Calculated properties

| compound | space group | theory | result | experiment |
|---|---|---|---|---|
| rock-salt magnesium sulphide | - | r2SCAN+rVV10 | density 2.68 g/cc; decomposition energy (negative if stable) -846 meV/atom; atomization energy per atom 4.15 eV/atom | density = 2.66 g/cm³ (NaCl type), cohesive energy = 4.04 eV per atom (with the zero-point energy taken out) |
| orthorhombic Zn$_{3}$Ti$_{2}$O$_{7}$ | Cmc2$_{1}$, orthorhombic | r2SCAN | density 5.49 g/cc; decomposition energy (negative if stable) 68 meV/atom; atomization energy per atom 5.21 eV/atom | - |
| As3Se4 | C2/m | r2SCAN+rVV10 | density 5.54 g/cc; decomposition energy (negative if stable) 123 meV/atom; atomization energy per atom 2.86 eV/atom; N(E$_{F}$) 0.23 per eV per atom | - |
| monoclinic Ag$_{2}$MgSiSe$_{3}$S | Cm, monoclinic | r2SCAN | density 4.60 g/cc; decomposition energy (negative if stable) 54 meV/atom; atomization energy per atom 3.47 eV/atom | - |